compound	space group	system	measured	theory	remark	result
monoclinic Nb3Ni2Si3Ge	Cm, no. 8	-	-	DFT (r2SCAN)	-	volume 14.2 Å³ per atom
orthorhombic TaAg2	Immm, no. 71	-	-	DFT-PBEsol	doubtful	density of states N(E) averaged over approximately EF ± 0.2 eV 0.363 states/eV per atom
orthorhombic GeSi4C	Imm2, no. 44	-	-	DFT-PBEsol	-	formation energy 0.18 eV/atom
tetragonal V4Co5Sb5	I-4, no. 82	-	-	PET-OMat-S (machine-learned potential)	-	formation energy -0.22 eV/atom
monoclinic RbCo3O6	C2/m, no. 12	(010) plane strained biaxially by -2%	-	DFT (r2SCAN)	-	net spin moment 0.20 Bohr magnetons per atom
monoclinic HfCrNb2C4	C2/m, no. 12	FM	-	MS-PBEl	-	net spin moment 0.27 Bohr magnetons per atom
monoclinic Ti5Cr3C2N2	C2, no. 5	fixed Ti5Mo3C2N2 cell	-	hybrid DFT (HSE06)	doubtful	net spin moment 0.35 Bohr magnetons per atom
cubic Cr4AgHgSe8	F-43m, no. 216	-	-	PET-OMat-S (machine-learned potential)	-	lowest Γ-point phonon frequency excluding acoustic modes (imaginary reported as negative) 61.24 1/cm
cubic Li2RhGa	F-43m, no. 216	-	-	hybrid DFT (HSE06)	-	computed E_gap 0.00 eV
triclinic C7H8O2Te	P-1, no. 2	at 2 gigapascals	-	r2SCAN+D3(BJ)-ATM	doubtful: the cell isn't fully relaxed	effective mass of electrons 1.77 m_0
Cs2BaCd2Se4	C2/m	on the lattice of Cs2BaCd2Te4	-	ωB97X	-	computed minimum direct energy gap 6.334 eV
tetragonal LiHg2InSe2S2	P-4, no. 81	-	-	rSCAN	-	effective mass of electrons 0.14 m_0
monoclinic Mg5B3O9F	Cm, no. 8	-	-	SevenNet-l3i5+D3(BJ) (machine-learned potential)	-	formation energy -2.77 eV/atom
orthorhombic CoPd	Pmma, no. 51	-	CoPd (alloy, Fm-3m): saturation moment per atom 1.165 μB (magnetic induction)	MS2	-	net spin moment 1.14 Bohr magnetons per atom
monoclinic Zr4PtSi4	C2/m, no. 12	-	-	DFT-PBEsol	-	volume 16.9 Å³ per atom
tetragonal ZrRuCoGe	P42/mmc, no. 131	-	-	DFT-PBEsol	-	net spin moment 0.24 Bohr magnetons per atom